Computed values

tetragonal MnK2Cl4Br2 [I4/mmm]; N12; cell volume per atom: 27.4 Å^3/atom
orthorhombic PbSnMn [Ima2]; HSE (remark: doubtful); cell volume per atom: 24.3 Å^3/atom
cubic AlNi4U [F-43m]; r²SCAN; cell volume per atom: 13.2 Å^3/atom
TiRhCu [Cmcm]; GGA-PBEsol; cell volume per atom: 13.5 Å^3/atom
monoclinic SnTiCa2PN3 [Pm], (001) plane strained biaxially by -2.4%; r²SCAN; cell volume per atom: 14.5 Å^3/atom
beta-CdUO4, +0.8% uniaxial deformation along [001]; GGA-PBEsol; cell volume per atom: 14.1 Å^3/atom; vs measured: unstrained CdUO4 (Cmmm): volume 14.09 Å³/atom (diffraction)
cubic InCu3 [Fm-3m]; r²SCAN; cell volume per atom: 13.8 Å^3/atom
laitakarite (Bi4Se3), (10-10) plane strained biaxially by +1%; GFN1-xTB (tight binding); cell volume per atom: 27.7 Å^3/atom; vs measured: unstrained Bi4Se3 (R-3m): volume 30.08 Å³/atom (diffraction)
Ag2FeGeSe4 [Pmn21]; GGA-PBEsol (remark: not the ground state); cell volume per atom: 23.8 Å^3/atom
orthorhombic Pb3In2Mg3 [Immm]; PET-OMAD-S (machine-learned potential); cell volume per atom: 25.3 Å^3/atom
A15 trichromium silicide, (001) plane strained biaxially by +2%; SCAN; cell volume per atom: 11.4 Å^3/atom; vs measured: unstrained Cr3Si (Pm-3n): volume 11.81 Å³/atom (diffraction)
trigonal Ti2VSi3C6 [P3m1], 8 GPa; GGA-PBEsol; cell volume per atom: 10.9 Å^3/atom
rhombohedral Zn2HgSn2Se5 [R3m]; r²SCAN; cell volume per atom: 29.3 Å^3/atom
YCuSTe [P21/c]; PET-OMat-S (machine-learned potential); cell volume per atom: 22.0 Å^3/atom
ScInS2 [R3m], at 1 GPa; GGA-PBEsol; cell volume per atom: 21.1 Å^3/atom
trigonal NiRbO6I [P312], 6 GPa; revTPSS; cell volume per atom: 14.2 Å^3/atom
MgLa4Ag2Zn [R-3m], +0.5% uniaxial strain along [0001]; r²SCAN; cell volume per atom: 28.4 Å^3/atom
triclinic C7H7NO3S [P-1], 4 GPa; r2SCAN+D3(BJ); cell volume per atom: 8.3 Å^3/atom; vs measured: C7H7NO3S (P-1) at ambient pressure: volume 10.10 Å³/atom (120 K, diffraction)
orthorhombic Sn2PdLa [Pnma]; GGA-PBEsol; cell volume per atom: 23.7 Å^3/atom
tetragonal CoMn3 [P-4m2]; MACE-MPA-0 (machine-learned potential); cell volume per atom: 10.9 Å^3/atom
rhombohedral MgInSb [R3m], (0001) plane strained biaxially by -1.2%; GGA-PBEsol; cell volume per atom: 26.7 Å^3/atom
orthorhombic SrZrO3 (strontium zirconate) [Pnma], (100) plane strained biaxially by +3%; GGA-PBEsol; cell volume per atom: 14.2 Å^3/atom; vs measured: unstrained SrZrO3 (Pnma): volume 13.79 Å³/atom (diffraction)
tetragonal Al3CuCo2 [P4/mmm], (100) plane strained biaxially by +0.75%; HSE; cell volume per atom: 11.9 Å^3/atom
trigonal AuPd2Te6 [P-31m], (0001) plane strained biaxially by +1.2%; r²SCAN; cell volume per atom: 25.6 Å^3/atom